DFT results

PBEsol+SOC predicts that intermetallic TiAgSn [F-43m] (remark: not the ground state) has a net magnetic moment of 0.19 μB per atom. PBEsol+SOC predicts that manganese oxide (MnO) [R3m] has a net magnetic moment of 0.00 μB per atom. PBEsol+SOC gives manganese zinc telluride (MnZn3Te4) [P-42m] (ε_biax = +1.6% in the (110) plane) a net magnetic moment of 0.00 μB per atom. PBEsol+SOC gives Fe4Ir [I4/m] a net magnetic moment of 2.17 μB per atom. HSE06 predicts that barium strontium nickel oxide (BaSr2NiO4) [C2/c] has a net magnetic moment of 0.25 μB per atom. r2SCAN predicts that Zr6MnFe2Rh3 [Cmmm] has a net magnetic moment of 0.13 μB per atom. HISS predicts that NiAuCu2 [R3m] has a net magnetic moment of 0.27 μB per atom. LDA predicts that IMnO2Sb [P21/m] (remark: not the ground state) has a net magnetic moment of 1.00 μB per atom. optB88-vdW predicts that ordered LaCo4Al0.5Ga0.5 [Immm] has a net magnetic moment of 0.71 μB per atom. PBEsol+U predicts that neodymium gold zinc silicide (Nd2AuZnSi2) [P-6m2] (external pressure of 2 GPa) has a net magnetic moment of 1.14 μB per atom. LDA gives yttrium manganese nickel germanide (YMnNiGe2) [F222] a net magnetic moment of 0.23 μB per atom. HSE06 predicts that manganese gallium germanide (Mn2GaGe) [Fm-3m] has a net magnetic moment of 2.15 μB per atom. PBEsol+U gives EuLaPo2 [P4/mmm] a net magnetic moment of 1.76 μB per atom. r2SCAN gives intermetallic AgAuNi10 [C2/m] a net magnetic moment of 0.60 μB per atom. rVV10 predicts that V3S5Se [P3m1] has a net magnetic moment of 0.29 μB per atom. r2SCAN gives lithium samarium sulfide (LiSmS2) [R-3m] (applied [0001]–[11-20] shear of +2.25%) a net magnetic moment of 1.25 μB per atom. r2SCAN gives intermetallic Co2NiPt2Cu [I4/mmm] a net magnetic moment of 0.90 μB per atom. LDA gives iron arsenide (Fe3As2) [P-3m1] (with the lattice vectors of Ru3As2) a net magnetic moment of 0.18 μB per atom. LAK gives intermetallic TaV2Pd9 [P-3m1] a net magnetic moment of 0.31 μB per atom. r2SCAN predicts that cobalt silicide (Co3Si) [Pm-3m] has a net magnetic moment of 1.12 μB per atom. r2SCAN gives intermetallic Ni9CdIn2 [P-3m1] (with the lattice vectors of Pt9CdIn2) a net magnetic moment of 0.36 μB per atom. HSE06 predicts that D019 Fe3Sn (ε_biax = +1.2% in the (0001) plane) has a net magnetic moment of 2.19 μB per atom. Experimentally, Fe3Sn (P63/mmc) has a net moment of 1.7 μB/atom (at 2 K, by SQUID magnetometry, on a single crystal). r2SCAN+rVV10 predicts that stannite Cu2MnSe4Sn [I-42m] (+2% biaxial strain in (001), no Poisson relaxation) has a net magnetic moment of 0.62 μB per atom. HSE06 gives H4NiO2Br2 [C2/m] a net magnetic moment of 0.22 μB per atom.